Calculated properties

## Na2Bi2O2SSe in P4mm
revM11 results
computed direct gap Eg,dir: 6.826 eV

## trigonal Ba3 Ge2 O6 Sr1 in P-3m1, -2% isotropic strain within the (10-10) plane
DFT-HSE06 results
average volume per atom: 18.4 Å³ per atom

## r-BN, at p = 3 GPa
DFT (LDA) results
remark: doubtful
hole eff. mass (directional harmonic avg.): 0.879 m0

## triclinic Cl12 Ni1 Ta2 in P-1
DFT-PBEsol results
remark: doubtful
effective mass of electrons: 4.00 m0

## cubic K1 O3 Ta1 in Pm-3m
B3LYP results
computed direct gap Eg,dir: 4.497 eV
Hill-averaged shear modulus GH: 130.9 GPa
VRH Young's modulus: 322.6 GPa
stiffness matrix element C11: 436.4 GPa
stiffness matrix element C12: 83.28 GPa
stiffness matrix element C44: 107.0 GPa
measured: smallest direct gap = 4.15 eV (295 K, spectroscopic ellipsometry), shear modulus = 124 GPa, Young's modulus = 316 GPa, C11 = 393.6 GPa, C12 = 103 GPa (cubic, single crystal, 298 K), C44 = 107.1 GPa

## orthorhombic CsPbBr3 in Pnma, -0.5% biaxial strain in the (010) plane
DFT-PBEsol results
average volume per atom: 36.5 Å³ per atom
measured: unstrained CsPbBr3 (Pnma): volume = 39.66 Å³/atom (293 K, diffraction)

## cubic N1 Ni8 in Fm-3m
LAK results
density of states within about 0.2 eV of the Fermi energy: 0.982 states/eV per atom
spin polarization near EF: -72.61 %
max. atomic spin moment ms: 0.850 μ_B

## tetragonal Ni1 Pt5 in P4/mmm, opposite spins on successive (001) layers
HISS results
remark: doubtful
magnetic moment: 0.38 μB per atom

## BaSrNi6 in R-3m, at 4 GPa
DFT-PBEsol results
average volume per atom: 17.3 Å³ per atom

## monoclinic Ba1 Ge1 S4 Zn1 in P2_1/m
DFT-r2SCAN results
onset energy of strong light absorption (abs. coeff. 10/μm): 3.522 eV
reflectance (589 nm): 17.62 %
index of refraction at 589 nm: 2.447
extinction coefficient at 589 nm: 0.000
index of refraction at 193 nm: 2.328
extinction coefficient at 193 nm: 1.768

## trigonal Ge1 O6 Ta1 Y1 in P312, -3% isotropic strain within the (0001) plane
DFT-r2SCAN results
cell parameter a: 4.951 Å
lattice parameter c: 5.025 Å
calculated density: 6.826 g/cm3
nearest-neighbor distance averaged over all atoms: 1.938 Å
min. O–1NN distance: 1.884 Å
longest O–neighbour distance in the first coordination sphere: 1.971 Å

## Ga2Al3P5 in Cm
PET-OMAD-S (machine-learned potential) results
formation energy: -0.50 eV atom⁻¹

## cubic Co1 Mn1 V6 in Pm-3
SevenNet-l3i5 (machine-learned potential) results
Hill-averaged shear modulus GH: 68.13 GPa
VRH Young's modulus: 185.3 GPa
stiffness matrix element C11: 299.3 GPa
stiffness matrix element C12: 180.9 GPa
stiffness matrix element C44: 74.82 GPa
isotropic Poisson ratio (VRH): 0.360

## monoclinic Co2 Ga3 In1 Y4 in Cm, +3% uniaxial strain parallel to [010]
DFT-PBEsol results
density of states within about 0.2 eV of the Fermi energy: 0.802 states/eV per atom
strain energy: 1.602 meV per atom
σ_uniaxial (tensile > 0): 0.613 GPa

## monoclinic Ni7 Pt5 in P2
MEAM (force field) results
Hill-averaged shear modulus GH: 74.58 GPa
VRH Young's modulus: 201.4 GPa
isotropic Poisson ratio (VRH): 0.350
aggregate compressional wave velocity VP: 4.637 km/s
transverse acoustic velocity vT in polycrystalline form: 2.226 km/s
Debye temperature from elastic constants: 319.0 K

## tetragonal Al1 Fe2 Ti1 in P4/mmm, biaxially strained by -2.25% in the (100) plane, cell otherwise fixed
PBEsol+SOC results
magnetic moment: 0.10 μB per atom
measured: unstrained Al1 Fe2 Ti1 (phase not stated): saturation moment per atom = 0.0275 μB (4.2 K)